PBEsol predicts that intermetallic TaW7 (space group P2/m, #10) (-0.75% axial strain in the [001] direction) has a volume of 15.8 Å³ per atom.
PBE0@PBE gives CaZnO2 (calcium zinc oxide) (space group P3m1, #156) ((0001) plane strained biaxially by +1%) a computed smallest direct gap of 4.717 eV.
MACE-MPA-0 (machine-learned potential) gives AuCuAl4 (space group Cccm) a bulk modulus of 110 GPa.
In the lab, unstrained W0.5Mo0.5S2 (alloy, P63/mmc) shows a smallest direct gap of 1.86 eV (300 K, A exciton transition energy, exciton binding not added). PBE+D3(BJ) gives ordered W0.5Mo0.5S2 (space group P-6m2, #187) ((0001) plane strained biaxially by +2%) a computed smallest direct gap of 1.316 eV.
PBE gives potassium tantalum oxide (KTaO3) (space group Pm-3m, #221) (under uniaxial strain of -4.5% in the [111] direction, other dimensions fixed) a mean distance to the nearest neighbour of 2.140 Å, a shortest distance from O to its first shell of neighbours of 1.984 Å and a longest distance from O to its first shell of neighbours of 1.984 Å.
PBEsol predicts that ScTaInC (scandium tantalum indium carbide) (space group P63mc, #186) ((0001) plane strained biaxially by +0.8%) has a volume of 16.5 Å³ per atom.
PBEsol predicts that NiAs2O6 (space group P-31m, #162) has a bulk modulus of 172 GPa.
TPSS predicts that W3Mo (space group P2/m) (+1.5% uniaxial strain along [100]) has a density of states within about 0.2 eV of the Fermi level of 0.479 states/eV per atom.
MACE-MPA-0 (machine-learned potential) predicts that Cd2ZnO3 (cadmium zinc oxide) (space group Immm, #71) has a lowest optical phonon at the zone centre (negative if imaginary) of -87.73 cm⁻¹.
HSE06@PBE predicts that a sheet of aluminium phosphide (AlP) has an electron affinity of 2.66 eV.
PBEsol predicts that a sheet of platinum ditelluride (PtTe2) has an electron affinity of 4.06 eV.
SevenNet-0 (machine-learned potential) gives intermetallic MgAl (space group P2/m, #10) (+0.5% axial strain in the [001] direction) an energy relative to the unstrained cell of 0.034 meV/atom and a uniaxial stress, positive in tension of 0.108 GPa.
PBE gives CsCl-type PdMg (space group Pm-3m) an energy of formation of -0.72 eV per atom.
BLYP gives KLaHf2Se6 (potassium lanthanum hafnium selenide) (space group P4/mmm, #123) (remark: doubtful: the gap is so narrow that the bands may be inverted) a hole mass (harmonic mean over directions) of 0.627 m_e.
LDA predicts that TiV2NbO8 (titanium vanadium niobium oxide) (space group Cmm2, #35) has a density of states within about 0.4 eV of the Fermi level of 0.439 states/eV per atom, a spin polarisation near the Fermi level of 66.58 % and a largest spin moment on one atom of 1.333 μB.
When MnB2 (P6/mmm) at ambient pressure is measured, the ordered moment is 2.6 μB (powder, for Mn, neutron diffraction). PBEsol gives manganese diboride (MnB2) (space group P6/mmm, #191) (external pressure of 5 GPa) a density of states within about 0.4 eV of the Fermi level of 0.273 states/eV per atom and a largest spin moment on one atom of 2.111 μB.